DFT results

HSEsol run on hcp dysprosium finished: volume = 32 Å^3/atom [experimental value: volume 31.52 Å³/atom (diffraction)]
r2SCAN meta-GGA run on La₄Ag₂C (space group C2/m, no. 12) finished: volume = 28 Å^3/atom
r2SCAN meta-GGA run on Li₃Bi₃NpS₈ (space group R-3m, no. 166) finished: volume = 23 Å^3/atom